DFT results

## Zn₂Sc₃InO₈ (R3̄m, #166)
PBEsol results
volume: 12.0 Å³/atom

## β-Ga₂O₃
PET-MAD-S 1.6 (machine-learned potential) results
volume: 10.5 Å³/atom
measured: volume = 10.44 Å³/atom (273 K, diffraction)

## YLi₄Ag (F4̄3m, #216)
r2SCAN results
volume: 18.8 Å³/atom

## Y₂AlSi₃ (Imm2, #44)
r2SCAN results
volume: 19.8 Å³/atom

## InAl₃As₄ (Amm2, #38)
WC results
volume: 24.1 Å³/atom

## Ag₄S₃ (I4₁/amd, #141)
HSE06 results
volume: 24.8 Å³/atom

## chalcopyrite CuGaTe₂, +1.5% uniaxial strain along [001]
optB88-vdW results
volume: 29.1 Å³/atom

## AlAsSiS (P3m1, #156)
SCAN+rVV10 results
volume: 22.6 Å³/atom

## TaW₅ (Cmmm, #65), -2.4% uniaxial strain along [001]
SevenNet-l3i5 (machine-learned potential) results
volume: 16.3 Å³/atom

## As₂Se₃ (R3̄m, #166)
r²SCAN+D3(BJ) results
volume: 22.9 Å³/atom
measured: As2Se3 (P21/c): volume = 25.62 Å³/atom (diffraction)

## Cu2HgSnSTe3 (Cm)
HSE06 results
volume: 28.0 Å³/atom

## Cu2ZnSnS2Se2 (Fmm2)
r2SCAN results
volume: 21.4 Å³/atom

## ZrAgAl (I4mm)
MACE-MPA-0 (machine-learned potential) results
volume: 18.3 Å³/atom

## TaPd (P4/nmm)
LDA results
volume: 15.7 Å³/atom

## In4Sb3N (P-43m)
LDA results
volume: 28.4 Å³/atom

## AuSnIn₂ (Pm, #6)
r2SCAN results
volume: 24.9 Å³/atom